Calculated properties

Within HISS, tetragonal U3Si ((100) biaxial strain, ε = +2.4%) is found to have an atomic volume of 19 Å^3/atom. Measurements on unstrained U3Si (I4/mcm) find a volume of 19.77 Å³/atom (diffraction). Within LDA, Zr6ZnBi2 (P-62m) is found to have an atomic volume of 22 Å^3/atom. Zr3HfSe2Te6 (#10) ((010) biaxial strain, ε = +2.4%) was studied in r2SCAN+rVV10, where its atomic volume equals 31 Å^3/atom. Within HSE, Sr3MoO6 (#12) (under 5 GPa pressure) is found to have an atomic volume of 14 Å^3/atom. SrRuFeO6 (P-31c) was studied in GGA-PBEsol (remark: doubtful), where its atomic volume equals 13 Å^3/atom. Mg4La4Al3CdIn4 (#215) was studied in GAM, where its atomic volume equals 25 Å^3/atom. MgPt4Ni2Pd2 (#44) was studied in PET-OMat-S (machine-learned potential), where its atomic volume equals 15 Å^3/atom. Within r²SCAN, TiBi2FeO6 (#148) ((0001) biaxial strain, ε = -1.5%) is found to have an atomic volume of 12 Å^3/atom. RbHgBr3 (Pm-3m) was studied in optB88-vdW, where its atomic volume equals 35 Å^3/atom. Within GGA-PBEsol, Li8Ge (#139) is found to have an atomic volume of 18 Å^3/atom. MgCu2F12 (#115) was studied in MACE-MPA-0+D3(BJ) (machine-learned potential) (remark: doubtful: it relaxed to a cell whose proportions differ from the given one's by over 8%), where its atomic volume equals 15 Å^3/atom. MoP2 (#36) ((001) biaxial strain, ε = +0.8%) was studied in GGA-PBEsol, where its atomic volume equals 15 Å^3/atom. Ta5Fe (#65) (antiferromagnetic order between adjacent (001) planes) was studied in r²SCAN, where its atomic volume equals 17 Å^3/atom. CoIrCuZn (#216) was studied in GGA-PBEsol, where its atomic volume equals 12 Å^3/atom. Within CHGNet 0.3.0 (machine-learned potential), AgCoF4 (#65) is found to have an atomic volume of 14 Å^3/atom. Within HSE, β-RbCuC2 is found to have an atomic volume of 26 Å^3/atom. When it is measured, the volume is 24.47 Å³/atom (diffraction). Ag2Mo2O7 (P-1) was studied in PET-MAD-S 1.6 (machine-learned potential), where its atomic volume equals 14 Å^3/atom. Experimentally, it has a volume of 13.37 Å³/atom (diffraction). Sr4Ni3AuIn4 (#6) was studied in GGA-PBEsol, where its atomic volume equals 23 Å^3/atom. Within r2SCAN+rVV10, Si7C5Ge2 (#160) (under 1 GPa pressure) is found to have an atomic volume of 13 Å^3/atom. CoAsS (Pca21) was studied in PET-OMat-S (machine-learned potential), where its atomic volume equals 14 Å^3/atom. Experimentally, CoAsS (Pca21) has a volume of 14.51 Å³/atom (diffraction). Hg2Mg3SSe4 (R3m) (+2.4% uniaxial strain along [0001]) was studied in GGA-PBEsol, where its atomic volume equals 27 Å^3/atom. InAl3P2SbAs (Cm) (+2% biaxial strain in the (100) plane) was studied in GGA-PBEsol, where its atomic volume equals 25 Å^3/atom. CaC2N2S2 (C2/c) was studied in PET-OMAD-S (machine-learned potential), where its atomic volume equals 17 Å^3/atom. In experiments on it, the volume is 17.37 Å³/atom (diffraction). Ti4RuRh (#123) was studied in PET-OMat-S (machine-learned potential), where its atomic volume equals 15 Å^3/atom.